1. lithium calcium yttrium sulfide Li2CaY3S6 (#12): vdW-DF-cx atomic volume 20.5 Å^3/atom
2. cesium silver fluoride CsAgF6 (#148): PET-MAD-S 1.6 (machine-learned potential) atomic volume 17.2 Å^3/atom
3. PbClI (#62): r²SCAN+rVV10 (remark: doubtful: two programs disagree under rev-vdW-DF2) atomic volume 30.2 Å^3/atom
4. vanadium nickel aluminum boride V2NiAl2B2 (#65), -2% biaxial strain parallel to (001): MACE-MPA-0 (machine-learned potential) atomic volume 10.6 Å^3/atom
5. Pu2O2S (#164), +0.8% strain applied along the [0001] axis: optPBE-vdW atomic volume 17.5 Å^3/atom [experimental value: unstrained Pu2O2S (P-3m1): volume 18.13 Å³/atom (diffraction)]
6. In7P5As2 (I-4m2): r²SCAN atomic volume 26.5 Å^3/atom
7. Zn2AlNS2 (#36): HSE06 atomic volume 16.3 Å^3/atom
8. lanthanum nickel antimonide La2NiSb (#62): r²SCAN atomic volume 27.9 Å^3/atom
9. lutetium rhodium oxide Lu3RhO (#167): PBEsol atomic volume 18.3 Å^3/atom
10. cobalt nickel silicide Co2Ni3Si10 (#71), +1.2% biaxial strain parallel to (001): r²SCAN atomic volume 12.9 Å^3/atom
11. copper indium telluride CuInTe2 (#31), -1.5% biaxial strain parallel to (001): PET-OMAD-S (machine-learned potential) atomic volume 29.5 Å^3/atom [experimental value: unstrained CuInTe2 (I-42d): volume 29.33 Å³/atom (diffraction)]
12. aluminum germanide Al6Ge5 (#167): r²SCAN atomic volume 20.0 Å^3/atom
13. Hf2S3Se (#12): rev-vdW-DF2 atomic volume 23.4 Å^3/atom
14. C6H8N10O10 (#2): r²SCAN+D3(BJ) atomic volume 9.9 Å^3/atom [experimental value: volume 10.11 Å³/atom (173 K, diffraction)]
15. barium niobium phosphide BaNbP2 (#166): r²SCAN+SOC atomic volume 22.6 Å^3/atom
16. KHS (Pmm2): r²SCAN+D3(BJ) atomic volume 20.3 Å^3/atom